DFT results

Q: What does r2SCAN give for orthorhombic CaO6PbSn2 (Pmm2, No. 25) (pressure: 3 GPa)?
A: The a-axis lattice constant is 4.021 angstrom, the b lattice parameter is 8.064 angstrom, the length of lattice vector c is 4.083 angstrom, the density is 7.283 g/cm^3, the mean nearest-neighbour (NN) spacing is 2.113 angstrom and the minimum first-shell distance around O is 1.994 angstrom.

Q: What does PBEsol give for Y3Ru2Au (P4/mmm)?
A: The a-axis lattice constant is 3.387 angstrom, the length of lattice vector c is 10.48 angstrom, the density is 9.199 g/cm^3 and the mean nearest-neighbour (NN) spacing is 2.924 angstrom.

Task: estimate the HSE06 result for Ag2CdSiS3Te (Cm).
Answer: a-axis lattice constant 8.252 angstrom, b lattice parameter 7.977 angstrom, length of lattice vector c 7.163 angstrom, density 4.918 g/cm^3 and mean nearest-neighbour (NN) spacing 2.344 angstrom

Q: What does r2SCAN give for orthorhombic CuF8Fe2Sr (Cmmm, No. 65)?
A: The a-axis lattice constant is 7.062 angstrom, the b lattice parameter is 7.169 angstrom, the length of lattice vector c is 6.450 angstrom, the density is 4.219 g/cm^3 and the mean nearest-neighbour (NN) spacing is 2.041 angstrom.

Task: estimate the r2SCAN result for RuIrNi2Al4 (Pmm2) (+1.5% biaxial strain in the (001) plane).
Answer: a-axis lattice constant 3.027 angstrom, b lattice parameter 4.174 angstrom, length of lattice vector c 8.130 angstrom, density 8.383 g/cm^3, mean nearest-neighbour (NN) spacing 2.501 angstrom and minimum first-shell distance around Ir 2.532 angstrom

Task: estimate the r2SCAN+D3(BJ) result for V2S5 (P21/m).
Answer: a-axis lattice constant 7.501 angstrom, b lattice parameter 4.464 angstrom, length of lattice vector c 8.379 angstrom, density 3.106 g/cm^3, mean nearest-neighbour (NN) spacing 2.151 angstrom and β (conventional cell) 91.94 °
Experimentally, V2S5 (phase not stated) has a density of 3 g/cm³ (288 to 298 K).

Task: estimate the r2SCAN result for pyrochlore O3PbSn (pressure: 2 GPa).
Answer: a-axis lattice constant 10.57 angstrom, density 8.407 g/cm^3, mean nearest-neighbour (NN) spacing 2.160 angstrom, minimum first-shell distance around O 2.053 angstrom, longest O bond length in the first coordination shell 2.053 angstrom and relative volume change -1.393 %
Experiment gives O3PbSn (phase not stated) at ambient pressure a density of 8.1 g/cm³. Experiment gives O3PbSn (Fd-3m) at ambient pressure a = 10.719 Å (diffraction).

Task: estimate the r2SCAN result for rhombohedral C3PZr4 (R-3m, No. 166).
Answer: a-axis lattice constant 3.408 angstrom, length of lattice vector c 34.27 angstrom, density 6.240 g/cm^3 and mean nearest-neighbour (NN) spacing 2.372 angstrom

Task: estimate the r2SCAN+D3(BJ) result for trigonal Mo3S4Te2 (P3m1, No. 156) ((0001) in-plane biaxial strain of -3%).
Answer: a-axis lattice constant 3.180 angstrom, length of lattice vector c 20.23 angstrom, density 6.290 g/cm^3, mean nearest-neighbour (NN) spacing 2.493 angstrom, minimum first-shell distance around Mo 2.402 angstrom and longest Mo bond length in the first coordination shell 2.675 angstrom

Task: estimate the r2SCAN+D3(BJ) result for monoclinic C4H2N2O4 (P21/c, No. 14) (pressure: 6 GPa).
Answer: a-axis lattice constant 4.745 angstrom, b lattice parameter 8.291 angstrom, length of lattice vector c 6.053 angstrom, density 2.392 g/cm^3, mean nearest-neighbour (NN) spacing 1.152 angstrom and minimum first-shell distance around C 1.210 angstrom
Experiment gives C4H2N2O4 (P21/c) a = 5.163 Å (single crystal, 293 K, single-crystal X-ray diffraction, on the paper's own axes).

Task: estimate the r2SCAN result for rhombohedral FeO3Tl (R-3, No. 148).
Answer: a-axis lattice constant 4.950 angstrom, density 6.827 g/cm^3, mean nearest-neighbour (NN) spacing 1.956 angstrom, minimum first-shell distance around Fe 1.844 angstrom and longest Fe bond length in the first coordination shell 1.847 angstrom

Task: estimate the HSE06 result for monoclinic AgF6Rb2Tl (C2/m, No. 12) (under uniaxial strain of -2% in the [100] direction).
Answer: a-axis lattice constant 10.88 angstrom, b lattice parameter 6.396 angstrom, length of lattice vector c 6.497 angstrom, density 5.315 g/cm^3, mean nearest-neighbour (NN) spacing 2.325 angstrom and minimum first-shell distance around F 2.169 angstrom

Task: estimate the HSE06 result for Ga2Al4P3Sb3 (P-4m2) (-2.4% biaxial strain in the (001) plane).
Answer: a-axis lattice constant 4.003 angstrom, length of lattice vector c 17.85 angstrom, density 4.096 g/cm^3, mean nearest-neighbour (NN) spacing 2.447 angstrom, minimum first-shell distance around Ga 2.404 angstrom and longest Ga bond length in the first coordination shell 2.585 angstrom

Task: estimate the r2SCAN result for monoclinic Al8As4GaInSb6 (Pm, No. 6).
Answer: a-axis lattice constant 7.360 angstrom, b lattice parameter 4.260 angstrom, length of lattice vector c 17.54 angstrom, density 4.362 g/cm^3, mean nearest-neighbour (NN) spacing 2.551 angstrom and β (conventional cell) 97.98 °

Q: What does rVV10 give for monoclinic MnSe3V (P21/m, No. 11)?
A: The a-axis lattice constant is 6.857 angstrom, the b lattice parameter is 3.453 angstrom, the length of lattice vector c is 9.152 angstrom, the density is 5.626 g/cm^3, the mean nearest-neighbour (NN) spacing is 2.483 angstrom and the β (conventional cell) is 111.0 °.

Task: estimate the PBEsol result for MnCo7 (Fm-3m).
Answer: a-axis lattice constant 6.954 angstrom, density 9.232 g/cm^3, mean nearest-neighbour (NN) spacing 2.459 angstrom, minimum first-shell distance around Mn 2.459 angstrom and longest Mn bond length in the first coordination shell 2.459 angstrom

Q: What does PBE+U give for orthorhombic CaF7Fe2Li (Imma, No. 74)?
A: The a-axis lattice constant is 7.346 angstrom, the b lattice parameter is 7.470 angstrom and the length of lattice vector c is 10.42 angstrom.

Q: What does r2SCAN+D3(BJ) give for monoclinic C4H16Cl4FeN2 (P21/c, No. 14) (pressure: 1 GPa)?
A: The a-axis lattice constant is 7.552 angstrom, the b lattice parameter is 10.84 angstrom, the length of lattice vector c is 15.07 angstrom, the density is 1.726 g/cm^3, the mean nearest-neighbour (NN) spacing is 1.281 angstrom and the minimum first-shell distance around Fe is 2.266 angstrom.

Task: estimate the r2SCAN result for monoclinic Au2CuLa2Pt3 (Cm, No. 8) ((001) in-plane biaxial strain of +1.2%).
Answer: a-axis lattice constant 10.96 angstrom, b lattice parameter 4.400 angstrom, length of lattice vector c 6.861 angstrom, density 13.25 g/cm^3, mean nearest-neighbour (NN) spacing 2.706 angstrom and minimum first-shell distance around Pt 2.512 angstrom

Task: estimate the PBEsol result for tetragonal Al4Co5Fe (P4/mmm, No. 123) (pressure: 10 GPa).
Answer: a-axis lattice constant 2.779 angstrom, length of lattice vector c 13.88 angstrom, density 7.102 g/cm^3, mean nearest-neighbour (NN) spacing 2.399 angstrom, minimum first-shell distance around Al 2.407 angstrom and longest Al bond length in the first coordination shell 2.425 angstrom

Task: estimate the HSE06 result for tetragonal Ag2BaSe4Si (I-42m, No. 121).
Answer: a-axis lattice constant 7.093 angstrom, length of lattice vector c 8.408 angstrom, density 5.473 g/cm^3 and mean nearest-neighbour (NN) spacing 2.522 angstrom
As measured, Ag2BaSe4Si (I-42m) has a = 7.066, c = 8.233 Å (tetragonal) and a density of 5.631 g/cm³ (tetragonal, calculated from X-ray cell).

Q: What does PBEsol give for tetragonal Ag4Au (I4/mmm, No. 139)?
A: The a-axis lattice constant is 2.851 angstrom, the length of lattice vector c is 20.54 angstrom, the density is 12.50 g/cm^3 and the mean nearest-neighbour (NN) spacing is 2.851 angstrom.

Q: What does HSE06+D3 give for hexagonal Se2W (P-6m2, No. 187) (pressure: 8 GPa)?
A: The a-axis lattice constant is 3.188 angstrom, the length of lattice vector c is 6.637 angstrom, the density is 9.716 g/cm^3, the mean nearest-neighbour (NN) spacing is 2.488 angstrom, the minimum first-shell distance around Se is 2.488 angstrom and the longest Se bond length in the first coordination shell is 2.488 angstrom.
In the lab, Se2W (2H, P63/mmc) at ambient pressure shows a density of 9.35 g/cm³.

Task: estimate the HSE06+D3 result for orthorhombic In2Te3 (Cmc21, No. 36) ((001) in-plane biaxial strain of -0.5%).
Answer: a-axis lattice constant 4.358 angstrom, b lattice parameter 21.71 angstrom, length of lattice vector c 7.156 angstrom, density 6.009 g/cm^3, mean nearest-neighbour (NN) spacing 2.804 angstrom and minimum first-shell distance around Te 2.747 angstrom
As measured, unstrained In2Te3 (F-43m) has a density of 5.75 g/cm³.